DFT results

Compound, Space group, System, Method, Remark, Volume [Å3/atom], experiment
Ag2CdSiS3Te, Cm, +2.4% biaxial strain in the (001) plane, LAK, -, 26.2, -
V3Re4Si, Pmmm, -, DFT (r2SCAN), -, 13.6, -
CdHgSSe, P3m1, -, AM05, -, 27.1, -
C28H30O2S2, P-1, at 3 GPa, HSE06+D3(BJ), doubtful: the cell isn't fully relaxed, 8.0, "C28H30O2S2 (P-1) at ambient pressure: volume = 9.95 Å³/atom (293 K, diffraction)"
TiTe2, C2/m, -, rev-vdW-DF2, -, 26.5, TiTe2 (P-3m1): volume = 26.76 Å³/atom (diffraction)
MgPb3Se2Te2, R3m, -, DFT (PBEsol), -, 28.9, -
Y3Ir2AgIn3, P-62m, at 8 GPa, PET-OMat-S (machine-learned potential), -, 20.5, -
SrLa3Mg4, I4/mmm, -, DFT (r2SCAN), -, 32.7, -
Pb4Sn3Te7, R3m, -3.6% biaxial strain in the (0001) plane, DFT (PBEsol), -, 31.4, -
TiWNi2Si4, P2/m, -, PET-OMat-S (machine-learned potential), -, 13.4, -
AgAuCdSiS4, I-4, -, GAM, -, 23.6, -
Cd8Mg2SeSTe8, P1, at 1.5 GPa, DFT (r2SCAN), -, 32.0, -